- Ag3In in P-3m1, no. 164, +2.4% biaxial strain in the (0001) plane: r²SCAN lowest optical phonon frequency at Γ (imaginary shown as negative) 48.77 cm-1
- MgSiAs2 in Pna21, no. 33: GGA-PBEsol lowest optical phonon frequency at Γ (imaginary shown as negative) 56.15 cm-1, ⟨ε_∞⟩ 10.18, isotropically averaged refractive index n(λ → ∞) 3.190
- La3YC in Pm-3m, no. 221: PET-MAD-S 1.6 (machine-learned potential) lowest optical phonon frequency at Γ (imaginary shown as negative) 62.15 cm-1
- argutite (GeO2), -0.5% biaxial strain in the (001) plane: GGA-PBEsol lowest optical phonon frequency at Γ (imaginary shown as negative) 150.1 cm-1, ⟨ε_∞⟩ 4.385, isotropically averaged refractive index n(λ → ∞) 2.094; vs lab value: unstrained GeO2 (P42/mnm): electronic permittivity = 4.1 (in the basal plane); unstrained GeO2 (tetragonal, rutile, P42/mnm): refractive index = 2.05